1. dipotassium peroxide in P-62m, no. 189: r²SCAN magnetization M 0.00 Bohr magnetons per atom
2. LiAg₂CoF₆ (lithium silver cobalt fluoride) in P-1, no. 2: r2SCAN+U computed E_gap 0.99 eV
3. NaMgCoH₆ (sodium magnesium cobalt hydride) in F-43m, no. 216: GGA-PBEsol largest e33 over all crystal orientations 1.02 C/m², d33,max 13.7 pC/N, piezoelectric voltage coefficient g33 along the direction of its maximum 97.0 mV m/N, maximum shear piezoelectric coefficient 23.7 pC/N, hydrostatic piezoelectric coefficient dh 0.0 pC/N, largest squared coupling factor of the longitudinal thickness mode 7.6 %
4. Rb₂LiSb (rubidium lithium antimonide) in P6₃/mmc, no. 194: r2SCAN with independent particles and r2SCAN's gap, where absorption reaches 1 per μm photon energy at which the absorption coefficient reaches 1 μm⁻¹ 1.08 eV
5. Li₂Sn₂Te₃ (lithium tin telluride) in R-3m, no. 166: r²SCAN ΔHf -0.62 eV atom⁻¹
6. In₂O₂CN₂ in P-3m1, no. 164: r²SCAN conduction-band density of states effective mass 0.42 m0, lightest principal electron mass 0.41 m0, electron effective mass in the heaviest direction 0.45 m0, interband spacing to the next-higher band at the electron band edge 2.58 eV, hole DOS mass 8.32 m0, hole effective mass in the lightest direction 1.73 m0
7. PdP4S3 in I-43m: r2SCAN+rVV10 computed min. direct gap 1.67 eV
8. Ca-Ni-Zn compound CaNi₂Zn₂ in I4/mmm, no. 139: GGA-PBEsol magnetization M 0.00 Bohr magnetons per atom
9. gallium chloride in R-3c, no. 167: rev-vdW-DF2 ΔHf -1.11 eV atom⁻¹; vs experiment: GaCl3 (C2/m): formation enthalpy = -525 kJ/mol (298 K, thermochemical tables)
10. Ba₂MgMoN₄ (barium magnesium molybdenum nitride) in P2₁, no. 4: r2SCAN with independent particles and HSE06's gap independent-particle electronic dielectric constant 5.43, νd 15.1, difference in optical absorption threshold between polarizations 0.13 eV, linear absorption coefficient at a wavelength of 589 nm 0.00 per μm
11. Pr-Pd-Ag compound PrPd₂Ag₇ in P4/mmm, no. 123: r²SCAN volume per atom 18.1 Å³ per atom
12. SmZn₂Ge₂ (samarium zinc germanide) in I4/mmm, no. 139: PBEsol, at 300 K with vibrations finite-temperature volume V at 300 K (DFT-PBEsol, vibrations included) 18.74 Å³ per atom
13. Th₂CN in R-3m, no. 166: r²SCAN theoretical density 11.05 g/cc, energy relative to the most stable decomposition products -3 meV per atom, E_coh per atom 7.17 eV atom⁻¹, density of states at the Fermi level 0.31 per eV per atom
14. CaAlGeH in P3m1: an optimally tuned hybrid (PBE-based, with a spin-orbit correction) computed lowest direct band gap minus fundamental band gap from the optimally tuned hybrid 0.82 eV
15. NdIr₄B₄ (neodymium iridium boride) in P4₂/n, no. 86: r2SCAN+rVV10, from the Fermi surface average plasma frequency 2.48 eV
16. MgTiO₅PF in P2₁2₁2₁, no. 19, compare: mixture: RPBE RPBE equilibrium volume 11.66 Å³ per atom, E_form (GGA-RPBE) -2.580 eV atom⁻¹